## GeSc2Se2Te2 (space group Imm2)
optB88-vdW results
atomic volume: 27 Å³ per atom

## Pd$_{3}$Bi$_{2}$S$_{2}$ (space group #12)
PBE results
atomic volume: 22 Å³ per atom

## ScFeB$_{4}$ (space group #55)
PBE results
atomic volume: 9 Å³ per atom

## CuSbPCl (space group #156)
r²SCAN+D3(BJ) results
atomic volume: 21 Å³ per atom

## InAlN2 (space group R-3m)
revPBE results
atomic volume: 11 Å³ per atom

## CuBiOTe (space group P4/nmm), -1% biaxial strain in the (100) plane
r2SCAN results
atomic volume: 19 Å³ per atom

## zincblende Si$_{0.5}$Ge$_{0.5}$, +1.5% biaxial strain parallel to (001)
PBEsol results
atomic volume: 22 Å³ per atom

## SiGeC14 (space group Imm2)
PET-OMAD-S (machine-learned potential) results
atomic volume: 7 Å³ per atom

## Ta$_{2}$NbAsO$_{10}$ (space group #38), +3% biaxial strain parallel to (001)
PBE results
atomic volume: 17 Å³ per atom

## AgMgAuSn (space group F-43m)
PET-MAD-S 1.6 (machine-learned potential) results
atomic volume: 19 Å³ per atom

## MnNiB2P2 (space group Pm), ε_biax = +2.4% in the (010) plane
PBEsol results
atomic volume: 11 Å³ per atom

## K$_{4}$ZnAsP (space group #160), uniaxial strain ∥ [11$\bar{2}$0]: +3%
MACE-MPA-0 (machine-learned potential) results
atomic volume: 36 Å³ per atom

## IrOS (space group #156)
vdW-DF results
atomic volume: 16 Å³ per atom

## TiVO4 (space group I-4m2), +1% biaxial strain in the (110) plane
SevenNet-l3i5 (machine-learned potential) results
atomic volume: 12 Å³ per atom

## rocksalt VC (space group #225)
optB86b-vdW results
atomic volume: 9 Å³ per atom
experiment: volume 9.14 Å³/atom (diffraction)

## BaSeO$_{4}$ (space group #216)
r2SCAN results
atomic volume: 18 Å³ per atom
experiment: BaSeO4 (Pnma): volume 15.65 Å³/atom (diffraction)

## layered perovskite Sr$_{2}$RuO$_{4}$ (space group #139)
r²SCAN+rVV10 results
atomic volume: 14 Å³ per atom
experiment: volume 13.60 Å³/atom (diffraction)

## HfMo$_{3}$N$_{4}$ (space group #164), -4.5% biaxial strain parallel to (0001)
PBE results
atomic volume: 10 Å³ per atom

## Fe$_{2}$PtNi (space group #65), uniaxial strain ∥ [001]: -3%
PBE results
atomic volume: 13 Å³ per atom

## AuPdSn2 (space group P-31m), at 2 GPa
PBE results
atomic volume: 22 Å³ per atom

## MgZnO2 (space group P3m1)
PET-OMat-S+D3(BJ) (machine-learned potential) results
atomic volume: 12 Å³ per atom

## In4P2AsSb (space group Pmm2)
GFN1-xTB (tight binding) results
atomic volume: 29 Å³ per atom

## rutile-type SiO$_{2}$, uniaxial strain ∥ [110]: +3%
BKS (force field) results
atomic volume: 8 Å³ per atom
experiment: unstrained SiO2 (P42/mnm): volume 7.75 Å³/atom (diffraction)

## PdAg$_{2}$ZnAl$_{4}$ (space group #38), -0.8% biaxial strain parallel to (010)
PET-MAD-S 1.6 (machine-learned potential) results
atomic volume: 16 Å³ per atom